Computed values

According to PBEsol, Fe6PtNi [#225] ((110) plane strained biaxially by +1.5%) has a magnetic moment of 2.1 μB per atom.
At the HSE06 level, RhCoRu2Ni2 [#8] (pressure: 8 GPa) (remark: doubtful: the cells may be in different spin or electronic states, so their differences needn't come from the stated change) shows a magnetic moment of 1.1 μB per atom.
According to r2SCAN, Cu6Sn [#166] has a density of 9.102 g/cm³, a mean distance to the nearest neighbour of 2.462 Å, a lattice constant a of 4.160 Å, a lattice constant c of 18.26 Å and a mean distance from the Cu site to its 14 nearest neighbours of 2.733 Å.
At the SevenNet-0 (machine-learned potential) level, BiTiO3 [P63/mmc] shows a shear modulus (Hill average) of 28.10 GPa, a Young's modulus (Hill average) of 79.20 GPa, an elastic constant C11 of 173.3 GPa, an elastic constant C12 of 149.8 GPa, an elastic constant C13 of 118.5 GPa and an elastic constant C33 of 189.0 GPa.
According to DD-r2SCANH, C18H12N4 [#2] (+3% (001) biaxial strain, out-of-plane dimension fixed) has a calculated smallest direct gap of 3.441 eV.
At the r2SCAN level, Sn5C4O [Immm] (+3% biaxial strain in the (001) plane) shows a density of states within about 0.2 eV of the Fermi level of 0.158 states/eV per atom, an energy relative to the unstrained cell of 24.53 meV/atom and a mean in-plane stress, positive in tension of 9.009 GPa.
According to HSE12, MnIrZn4 [#71] (remark: not the ground state) has a density of states within about 0.2 eV of the Fermi level of 0.170 states/eV per atom, a spin polarisation near the Fermi level of 20.91 % and a largest spin moment on one atom of 4.379 μB.
At the MACE-MPA-0 (machine-learned potential) level, Ba6Sr5CaMg4 [C2/m] (+2% biaxial strain in the (010) plane) shows an energy relative to the unstrained cell of 2.512 meV/atom and a mean in-plane stress, positive in tension of 0.412 GPa.
At the HSE06+D3(BJ) level, Se [#15] shows a calculated band gap of 1.3 eV. When Se (hexagonal selenium, P3121) is measured, the band gap is 1.8 eV (quoted experimental value).
According to PBEsol, Mo3Fe2 [#123] has a volume of 14 Å³ per atom.
According to r2SCAN, Ta5Sn2C3 [#166] has a volume of 15 Å³ per atom.
According to TASK, Ba3SrAu2O [#12] has a density of states within about 0.2 eV of the Fermi level of 0.703 states/eV per atom.
At the HSE06 level, CaCrCoC2 [#119] (magnetic ordering: UUD) (remark: doubtful: it includes the strain energy of another functional's geometry) shows an energy relative to the parallel start of 19.67 meV per Cr atom.
At the PET-MAD-S 1.6 (machine-learned potential) level, TaPt6Sn [P4/mmm] shows a volume of 16 Å³ per atom.
At the r2SCAN level, Cs3In3As2 [#166] (remark: doubtful: the average over energy may be far from the value at the Fermi level itself, and can even change the other way) shows a density of states within about 0.2 eV of the Fermi level of 1.150 states/eV per atom.
At the LDA level, CuWSe4 [#13] shows a formation energy of -0.1 eV per atom.
According to BLYP, Mn2NiMg3 [#123] (at the lattice parameters of Mn2NiAl3) has a density of states within about 0.2 eV of the Fermi level of 0.572 states/eV per atom, a spin polarisation near the Fermi level of -38.61 % and a largest spin moment on one atom of 2.613 μB.
At the r2SCAN+rVV10 level, C10H12N2 [#14] (pressure: 2 GPa) shows a volume of 8 Å³ per atom. When C10H12N2 (P21/c) at ambient pressure is measured, the volume is 9.28 Å³/atom (298 K, diffraction).
According to PBEsol, TaFe6Ga [#123] (under uniaxial strain of +3% in the [001] direction) has a density of states within about 0.2 eV of the Fermi level of 0.669 states/eV per atom, a spin polarisation near the Fermi level of -47.77 %, a largest spin moment on one atom of 2.129 μB, an energy relative to the unstrained cell of 4.262 meV/atom and a uniaxial stress, positive in tension of 4.436 GPa.
At the HSE06 level, Cd2TaN3 [C2/m] (+1.6% uniaxial strain along [100]) shows a longest distance from N to its first shell of neighbours of 2.475 Å and a mean transverse strain of -0.471 %.
According to r2SCAN, Mg4Zn3O7 [R3m] (-4.5% biaxial strain in the (11-20) plane) has a lattice constant c of 48.95 Å, a density of 5.391 g/cm³, a mean distance to the nearest neighbour of 2.016 Å, a shortest distance from O to its first shell of neighbours of 2.006 Å, a longest distance from O to its first shell of neighbours of 2.132 Å and a strain normal to the (11-20) plane of 3.252 %.
According to TM, VHf2SeS5 [#8] has a magnetic moment of 0.1 μB per atom.
At the SevenNet-0 (machine-learned potential) level, Ca3OTe2 [#164] shows a lowest optical phonon at the zone centre (negative if imaginary) of 65.53 cm⁻¹.
At the PBEsol+DMFT level, Mn2Hg5Ga [#55] (remark: not the ground state; doubtful: the cells may differ in a second way, such as a distortion that only some of them made, so their differences needn't come from the stated change) shows a largest lasting moment of a d shell in the paramagnet of 3.399 μB and a largest instantaneous moment of a d shell of 3.544 μB.